GGA-PBE predicts that Ni (space group P63/mmc, #194) has an electronic density of states near the Fermi level (within about 0.2 eV) of 1.790 states/eV per atom, a mean Fermi speed of 2.104 10⁵ m/s, a degree of spin polarisation around EF of -80.36 % and a maximum local spin moment of 0.702 Bohr magnetons. Experimentally, Ni (Fm-3m) has an ordered moment of 0.6 μB (for Ni, reduced to saturation at 0 K). rev-vdW-DF2 predicts that SrZrPt2Ga2 (space group Imm2, #44) (at 0.5 gigapascals) has an electronic density of states near the Fermi level (within about 0.2 eV) of 0.566 states/eV per atom. GGA-PBEsol gives Zr2CN (space group R-3m, #166) ((0001) biaxial strain, ε = -1.5%) an electronic density of states near the Fermi level (within about 0.2 eV) of 0.252 states/eV per atom, a mean Fermi speed of 8.115 10⁵ m/s, a strain-induced change in total energy of 9.352 meV per atom and a ⟨σ∥⟩ (tension positive) of -8.215 GPa. WC gives NbP (space group P-6m2, #187) ((0001) biaxial strain, ε = +0.5%) an electronic density of states near the Fermi level (within about 0.2 eV) of 0.270 states/eV per atom and a mean Fermi speed of 3.166 10⁵ m/s. rVV10 predicts that Cd2SSe (space group Pmmn, #59) (at 1.5 gigapascals) (remark: doubtful) has an electronic density of states near the Fermi level (within about 0.2 eV) of 0.113 states/eV per atom. rev-vdW-DF2 gives isoferroplatinum (Pt3Fe) an electronic density of states near the Fermi level (within about 0.2 eV) of 1.200 states/eV per atom, a mean Fermi speed of 3.036 10⁵ m/s, a degree of spin polarisation around EF of -38.20 % and a maximum local spin moment of 3.189 Bohr magnetons. When Pt3Fe (Pm-3m) is measured, the ordered moment is 3.3 μB (Cu3Au type, for Fe, 0 K, saturation moment). r²SCAN gives In4AuSb5 (space group R3m) (on the lattice of In4GaSb5) an electronic density of states near the Fermi level (within about 0.2 eV) of 0.412 states/eV per atom. r²SCAN gives CdI2-type PdTe2 (at 4 gigapascals) an electronic density of states near the Fermi level (within about 0.2 eV) of 0.453 states/eV per atom, a mean Fermi speed of 7.113 10⁵ m/s and a Tm of 1125 K. Measurements on PdTe2 (P-3m1) at ambient pressure find a melting point of 1025 K. WC gives ZnSnAs2 (space group R3m) an electronic density of states near the Fermi level (within about 0.2 eV) of 0.073 states/eV per atom. PBEsol+D3(BJ) predicts that Ca2SnPCl3 (space group P4/mmm) (remark: doubtful: the k-mesh, or the interpolation on it, may be too coarse) has an electronic density of states near the Fermi level (within about 0.2 eV) of 0.112 states/eV per atom. LDA gives NbPtSe2Te2 (space group P3m1, #156) an electronic density of states near the Fermi level (within about 0.2 eV) of 0.551 states/eV per atom. LAK gives AuSbTeSe (space group R3m, #160) an electronic density of states near the Fermi level (within about 0.2 eV) of 0.312 states/eV per atom.